Calculated properties

tetragonal barium lutetium tantalate [I4/m, tetragonal], neutral O-site vacancy (V_O), oxygen-rich environment by r²SCAN -> formation energy 6.9 eV
orthorhombic germanium dioxide [Pbcn, orthorhombic] by r²SCAN -> volume 9 Å³ per atom [expt.: GeO2 (P42/mnm): volume = 9.20 Å³/atom (diffraction)]